zirconium silicon selenide (P4/nmm); DFT (r2SCAN); average volume per atom 19.1 Å^3/atom [observed: volume 18.30 Å³/atom (diffraction)]
ordered Mg0.5Zn0.5O (P-4m2), uniaxial [001] strain of -2%; DFT (r2SCAN); average volume per atom 11.8 Å^3/atom